monoclinic InGa2AsS3 in Cm, #8
functional: HSE06
computed smallest direct gap: 1.598 eV

monoclinic K3Cs5S2Se2 in Cm, #8, uniaxial strain ∥ [100]: +2.4%
functional: HSE06
computed smallest direct gap: 2.853 eV

monoclinic Al4NPSb2 in Pm, #6, cell parameters taken from Al4NPAs2
functional: HSE06
computed band gap: 0.00 eV

D0c AlPt3
functional: HSE06
energy of formation: -0.85 eV/atom
expt.: AlPt3 (P4/mbm): formation enthalpy = -0.7255 eV/atom (quoted from the de Boer 1988 and Pretorius 1991 compilations)

orthorhombic Mg2Cd2SeTe3 in Pmm2, #25
functional: TPSSh
computed smallest direct gap: 2.043 eV

tetragonal In2Cu2Co2TiZr in P-4m2, #115
functional: MACE-MPA-0 (machine-learned potential)
volume: 15.3 Å³/atom

tetragonal Ga2Mn2YC in P4/mmm, #123
functional: HSE06
remark: without LO-TO splitting
top optical phonon: 521 cm-1

orthorhombic NbTaCs2O6 in Imm2, #44
functional: r²SCAN
energy of formation: -2.65 eV/atom

Sn3Ge2Si3 in P3m1, at 1 GPa
functional: r²SCAN
volume: 25.6 Å³/atom

monoclinic Zn3HgS2Se2 in Pm, #6, uniaxial strain ∥ [100]: +1%
functional: MACE-MPA-0 (machine-learned potential)
volume: 23.7 Å³/atom

tetragonal Cu2SrGeP in I4mm, #107, cell parameters taken from SrPd2GeP
functional: PBEsol
phonon-limited resistivity at 300 K: 25.7 μΩ cm

TiCuPtAl in F-43m
functional: HSE06
lowest optical phonon at the zone centre (negative if imaginary): 99.86 cm⁻¹

antipolar orthorhombic ZrO2
functional: r²SCAN
computed band gap: 4.28 eV
expt.: ZrO2 (phase not stated): band gap = 5.8 eV (gate oxide)

Pb4Se2STe in Cm
functional: PBEsol
bulk modulus: 52 GPa

tetragonal WTi2 in I4/mmm, #139, biaxially strained by -3% in the (001) plane
functional: r²SCAN
strain normal to the (001) plane: 3.627 %

tetragonal CuZn4Si in P4/mmm, #123
functional: PET-OMat-S (machine-learned potential)
lowest optical phonon at the zone centre (negative if imaginary): 60.30 cm⁻¹

rhombohedral SnNaSb in R3m, #160
functional: PBEsol
remark: doubtful
lowest optical phonon at the zone centre (negative if imaginary): 108.9 cm⁻¹

Nb4Mo3Ir in Pmmm
functional: HSE06
computed band gap: 0.00 eV

tetragonal AgMgRbTe2 in I-4m2, #119
functional: LDA
remark: doubtful
hole mass (harmonic mean over directions): 0.895 m_e

orthorhombic HfCo2Si2 in Fmmm, #69
functional: r²SCAN+rVV10
computed band gap: 0.00 eV

tetragonal MgLi2H4 in I4/mmm, #139
functional: PET-OMat-S+D3(BJ) (machine-learned potential)
volume: 9.9 Å³/atom

orthorhombic AlIn4N5 in Imm2, #44, uniaxial strain ∥ [010]: +2.4%
functional: GFN1-xTB (tight binding)
volume: 16.4 Å³/atom

rhombohedral Al2Zn3Se6 in R3, #146
functional: r²SCAN
hole mass (harmonic mean over directions): 0.905 m_e

tetragonal RhNb2Si2 in P4/mbm, #127
functional: PBEsol
volume: 14.7 Å³/atom

monoclinic Pt2P3N in P21, #4, uniaxial strain ∥ [010]: -1.5%
functional: PBE0
computed smallest direct gap: 2.011 eV

tetragonal Ti3BC3 in P4/mmm, #123
functional: BLYP
volume: 10.4 Å³/atom

rhombohedral SbCoF6 in R-3, #148
functional: PBEsol
energy of formation: -1.99 eV/atom

monoclinic Ag2BaSiS2Te2 in C2, #5, biaxially strained by +0.8% in the (001) plane
functional: PBEsol
computed smallest direct gap: 0.505 eV

triclinic TiHf2Se3S3 in P1, #1, under an applied pressure of 4.5 GPa
functional: r²SCAN+D3(BJ)
volume: 20.7 Å³/atom

GeSiC2 in R3m, +2.4% shear strain between [1-100] and [0001]
functional: PET-OMat-S (machine-learned potential)
energy relative to the unstrained cell: 2.298 meV/atom
shear stress: 2.654 GPa

monoclinic BiYK2S4 in P2/m, #10, uniaxial strain ∥ [100]: +2.25%
functional: PBEsol
volume: 26.1 Å³/atom

rhombohedral Co3NiSi4 in R3, #146
functional: r²SCAN
elastic constant C33: 407.9 GPa
elastic constant C44: 110.6 GPa
Poisson's ratio (Hill average): 0.285
longitudinal speed of sound in a polycrystal: 7.665 km/s
transverse speed of sound in a polycrystal: 4.200 km/s
elastic Debye temperature: 634.0 K